Calculated properties

crystal	space group	system	functional	remark	atomic volume [Å^3/atom]	observed
BaMn2Sb2	I4/mmm	-	PBEsol	not the ground state	24.7	-
Ti₂Nb₂CoRu₃	#69	-0.75% biaxial strain parallel to (100)	PET-OMat-S (machine-learned potential)	-	15.1	-
CsW₂Se₆	#227	-	PET-OMAD-S (machine-learned potential)	-	30.9	-
hexagonal close-packed iridium	-	-	r²SCAN	-	14.4	Ir (Fm-3m): volume = 14.15 Å³/atom (diffraction)
Y₂CrN₂O₂	#187	under 2.5 GPa pressure	PBE	-	12.7	-
ZrTi3N4	Pm-3m	-	PBEsol	-	10.0	-
MgSnO2	Imma	-	PBE	-	18.1	-
HfNbN2	P4/mmm	-	MACE-MPA-0 (machine-learned potential)	-	11.4	-
rhodium(III) sulfide	#167	under 1.5 GPa pressure	r²SCAN	-	16.3	Rh2S3 (Pbcn) at ambient pressure: volume = 15.54 Å³/atom (diffraction)
ScAlN2	R-3m	+3% uniaxial strain along [11-20]	optB88-vdW	-	10.1	-
CoNiSi4	R-3m	+2% uniaxial strain along [11-20]	GFN1-xTB (tight binding)	-	14.3	-
lead(IV) sulfide	#140	-0.5% biaxial strain parallel to (100)	PBEsol	-	22.8	-